Calculated properties

We ran DFT-PBEsol on lanthanum aluminium oxide in P2₁/m and found that its volume is 13.9 Å³/atom. Measurements on LaAlO3 (Pm-3m) find a volume of 11.08 Å³/atom (diffraction).

We ran PBE+D3(BJ) on cubic BaCl2 in Fm-3m and found that its computed band gap is 5.60 eV.

We ran DFT (r2SCAN) on Al₃As₂Sb in I-4m2 and found that its volume is 25.0 Å³/atom.

We ran DFT-PBEsol on triiron phosphide in I-4 (-1% uniaxial strain along [001]) and found that its net magnetic moment is 1.30 μB/atom. In the lab, unstrained Fe3P (I-4) shows a saturation moment per atom of 1.44 μB (saturation, extrapolated).